| compound | space group | system | measured | functional | atomic volume [Å³ per atom] |
|---|---|---|---|---|---|
| Ga3NPSb | P3m1 | at 6 GPa | - | DFT-PBEsol | 18.2 |
| MgPbSSe | C2/m | - | - | DFT-PBEsol | 22.9 |
| LuNbSe4 | C2/c | - | - | r2SCAN+SOC | 24.2 |
| TaPt2 | Immm | - | TaPt2 (Cmcm): volume 15.90 Å³/atom (diffraction) | r2SCAN+SOC | 15.8 |